* VTe₂ in P3̄m1, trigonal: r²SCAN+rVV10 largest atomic moment 1.57 μB, magnetisation 0.00 T, size of the spin polarisation at Fermi level 0.00 %, lead of parallel spins over the best other order -6 meV per magnetic atom
* CuMo₂O₆ in P1̄, triclinic: r²SCAN+U density 4.64 g/cm³, states at Fermi level 0.127 per eV per atom
* LaSF in P4/nmm: r2SCAN volume 19 Å³ per atom [experiment: volume 19.09 Å³/atom (diffraction)]
* NiIn₃ in P4/nmm, tetragonal: r2SCAN net moment 0.0 μB per atom
* Ca4PdO6 in R-3c: r2SCAN bulk modulus 120 GPa
* Ca₃Zn₃Al₁₀Te₂₀ in P1, triclinic: r2SCAN density 4.58 g/cm³, cohesive energy 3.29 eV/atom
* In₄PbBi₃(101) in I4/mcm, tetragonal: r²SCAN+rVV10 (remark: perhaps lowered by a distortion) surface energy 0.5 J/m²
* Cs₂Cu₂ThS₄(110) in Pnnm, orthorhombic: r2SCAN ionization potential 3.8 eV
* Cs₁₅AgPd₈I₁₆Cl₃₂(100) in C2, monoclinic: r2SCAN surface energy 0.2 J/m²
* LiSr₂Mg₂AlN₄ in P1, triclinic: an estimate of Ce³⁺'s light (r²SCAN+U ΔSCF and a learned potential's force constants, scaled to measurement) estimated energy of Ce³⁺'s 5d-4f emission 1.47 eV
* Na2ZnTiS4 in I-4: r2SCAN density 2.49 g/cm³, energy above competing phases 63 meV/atom, cohesive energy 3.83 eV/atom
* PtGaSi in P4/nmm, tetragonal: r2SCAN density 9.75 g/cm³, energy above competing phases -5 meV/atom, cohesive energy 4.97 eV/atom, states at Fermi level 0.33 per eV per atom
* Mg₄N₂S in Pnma, orthorhombic: r²SCAN+rVV10 net moment 0.0 μB per atom
* LiLuO2 in I41/amd, neutral O vacancy: r2SCAN change of the net moment by a vacancy 0.00 μB
* Pb₄La₄Th₅O₂₀ in Cmcm, orthorhombic: r2SCAN volume 22 Å³ per atom
* KTlLa₄O₄Te₃ in I4mm, tetragonal: r2SCAN density 6.30 g/cm³, cohesive energy 5.52 eV/atom
* Lu₂S₃ in Pnma, orthorhombic: r²SCAN+rVV10 density 7.39 g/cm³, energy above competing phases 27 meV/atom, cohesive energy 5.99 eV/atom [experiment: Lu2S3 (corundum, R-3c): density 6.26 g/cm³]
* Rb4Ta5W10N20 in Amm2, start: r²SCAN: G0W0@r²SCAN quasiparticle weight Z at the Fermi level by G0W0 from r2SCAN 0.71, narrowing of the bands at the Fermi level by G0W0 from r2SCAN -16 %, occupied bandwidth by G0W0 from r2SCAN 2.32 eV
* Mg9In2N8 in C2: HSE06 calculated band gap 1.7 eV
* SnIrBr₅ in C2/m, monoclinic: HSE06 calculated band gap 2.5 eV
* Ti3NbTc4 in I4/mmm, (114) surface: r2SCAN surface energy 2.8 J/m²
* ordered In₀.₅Al₀.₅P in I4̄2d, tetragonal: r²SCAN+rVV10 net moment 0.0 μB per atom
* Ga2CrS4 in C2/m, (001) surface: r²SCAN+rVV10 surface energy 0.1 J/m²
* Li₂Ca₅(CO₃)₆·2H₂O in P2₁/c, monoclinic: HSE06+D3 calculated least direct gap 6.57 eV, density 2.47 g/cm³, energy above competing phases 21 meV/atom
* SrSiN₂(100) in P2₁/c, monoclinic: r2SCAN adsorption energy of N2 by r2SCAN -0.16 eV, adsorption energy of NH3 by r2SCAN -0.65 eV, adsorption energy of N2 less that of NH3 by r2SCAN 0.48 eV
* Zr₃Re₅Co in R3̄, rhombohedral: r2SCAN net moment 0.0 μB per atom
* Ti8ON3 in C2/m: r2SCAN volume 12 Å³ per atom
* marcasite-type NiSb₂: r2SCAN shear modulus 49 GPa, Young's modulus 125 GPa
* K2Si4O9 in P63/m: DD-r²SCANH calculated band gap 9.0 eV
* Ta₇O₁₇ in Pmmm, orthorhombic: r²SCAN+rVV10 density 5.79 g/cm³, energy above competing phases 160 meV/atom, cohesive energy 7.40 eV/atom, states at Fermi level 0.08 per eV per atom
* Cs₂Rb₃Sr₂Ta₂O₈F₃ in C2, monoclinic: HSE06 calculated band gap 5.1 eV
* Hf3In2N2 in C2/m: r2SCAN energy of formation -1.1 eV per atom